Calculations on Cd$_{6}$SSe$_{2}$Te$_{3}$ (P3m1, trigonal) with PBEsol (remark: without LO-TO splitting) yield a top zone-centre optical mode of 268 cm-1. Calculations on Rb$_{2}$HOBr (P2$_{1}$/m, monoclinic) (uniaxial [001] strain of -0.5%) with PBEsol (remark: without LO-TO splitting) yield a top zone-centre optical mode of 3641 cm-1. Calculations on In$_{2}$Ge$_{2}$O$_{7}$ (C2/m, monoclinic) (under 12 GPa) with PBEsol (remark: without LO-TO splitting) yield a top zone-centre optical mode of 1029 cm-1. With PET-OMAD-S+D3(BJ) (machine-learned potential), we obtain for W$_{3}$MoS$_{4}$Te$_{4}$ (P3m1, trigonal) (biaxial ε$_{∥}$ = -3%, (0001) plane) (remark: without LO-TO splitting) a top zone-centre optical mode of 431 cm-1. Calculations on Rh$_{4}$AgLi (Pmmm, orthorhombic) (+2.4% [010]/[001] shear strain) with PBEsol (remark: without LO-TO splitting) yield a top zone-centre optical mode of 531 cm-1. With PBEsol, we obtain for CaInSeS (R3m, rhombohedral) (remark: without LO-TO splitting) a top zone-centre optical mode of 221 cm-1. With r²SCAN, we obtain for Cu2SiS3 (Imm2) (on the lattice of Cu2GeS3) (remark: without LO-TO splitting) a top zone-centre optical mode of 533 cm-1. Calculations on Ti$_{3}$W$_{2}$Zn (Cmmm, orthorhombic) with PBEsol (remark: without LO-TO splitting) yield a top zone-centre optical mode of 273 cm-1. Calculations on delafossite CuInO$_{2}$ with WC (remark: without LO-TO splitting) yield a top zone-centre optical mode of 652 cm-1. In experiments on it, the highest zone-centre phonon is 678 cm⁻¹ (3-layer polytype, powder, Raman). Calculations on MgHg3S4 (P3m1) (+6.75% shear strain between [1-100] and [0001]) with vdW-DF-cx (remark: without LO-TO splitting) yield a top zone-centre optical mode of 346 cm-1. With r2SCAN+rVV10, we obtain for SnSH$_{2}$ (Cm, monoclinic) (constrained to the GeSH$_{2}$ lattice) (remark: doubtful: it relaxed to a cell whose proportions differ from the given one's by over 8%; without LO-TO splitting) a top zone-centre optical mode of 4359 cm-1. With PBEsol, we obtain for β-TaNO (P21/c) (+1.6% biaxial strain in the (010) plane) (remark: without LO-TO splitting) a top zone-centre optical mode of 818 cm-1. Experimentally, unstrained TaNO (P21/c) has a highest zone-centre phonon of 835 cm⁻¹ (powder, Raman at ambient conditions). Calculations on Ge$_{3}$Si$_{3}$C$_{2}$ (Pmm2, orthorhombic) with HSE06 (remark: without LO-TO splitting) yield a top zone-centre optical mode of 657 cm-1. With PBEsol, we obtain for V$_{3}$Hg (Pm-3n, cubic) (remark: without LO-TO splitting) a top zone-centre optical mode of 250 cm-1. Calculations on Cd$_{2}$SiO$_{4}$ (C2/m, monoclinic) with SevenNet-l3i5+D3(BJ) (machine-learned potential) (remark: without LO-TO splitting) yield a top zone-centre optical mode of 761 cm-1. With PET-MAD-S 1.6 (machine-learned potential), we obtain for CsK$_{2}$BiF$_{6}$ (R3, rhombohedral) (remark: without LO-TO splitting) a top zone-centre optical mode of 415 cm-1. Calculations on InNbO$_{4}$ (Pnc2, orthorhombic) (biaxial ε$_{∥}$ = +2.4%, (001) plane) with PBEsol (remark: without LO-TO splitting) yield a top zone-centre optical mode of 800 cm-1. When unstrained InNbO4 (P2/c) is measured, the highest zone-centre phonon is 817 cm⁻¹ (powder, Raman spectroscopy). Calculations on AuIn2 (Fm-3m) (+1.5% uniaxial strain along [110], other dimensions held) with optB88-vdW (remark: without LO-TO splitting) yield a top zone-centre optical mode of 114 cm-1. With r²SCAN, we obtain for Ca$_{2}$LaTaSe$_{6}$ (R-3, rhombohedral) (remark: without LO-TO splitting) a top zone-centre optical mode of 237 cm-1. With PBEsol, we obtain for infinite-layer SrCuO$_{2}$ (P4/mmm, tetragonal) (+2.25% [110]/[001] shear strain) (remark: without LO-TO splitting) a top zone-centre optical mode of 518 cm-1. As measured, unstrained SrCuO2 (Cmcm) has a highest zone-centre phonon of 580 cm⁻¹ (single crystal, polarized far-infrared reflectivity fit). Calculations on VNi$_{2}$Ag (P4/mmm, tetragonal) (constrained to the VPd$_{2}$Ag lattice) with r²SCAN (remark: without LO-TO splitting) yield a top zone-centre optical mode of 233 cm-1. With LDA, we obtain for Ga$_{2}$Se$_{2}$Te (I4$_{1}$md, tetragonal) (biaxial ε$_{∥}$ = -4.5%, (110) plane) (remark: without LO-TO splitting) a top zone-centre optical mode of 296 cm-1. Calculations on Ag$_{2}$CdZrSe$_{2}$Te$_{2}$ (Fmm2, orthorhombic) with PBEsol (remark: without LO-TO splitting) yield a top zone-centre optical mode of 258 cm-1. Calculations on CuAu-ordered CuInS$_{2}$ (P-4m2, tetragonal) (biaxial ε$_{∥}$ = -0.5%, (001) plane) with LDA (remark: without LO-TO splitting) yield a top zone-centre optical mode of 321 cm-1. In experiments on unstrained CuInS2 (I-42d), the highest zone-centre phonon is 328 cm⁻¹ (infrared spectroscopy).